First-principles data

Within r2SCAN0, CoP2 (space group P21/c) is found to have a mean atomic volume of 12.6 Å³/atom.
Within AM05, B2 AuCs is found to have a mean atomic volume of 39.0 Å³/atom. In the lab, AuCs (Pm-3m) shows a volume of 38.60 Å³/atom (293 K, diffraction).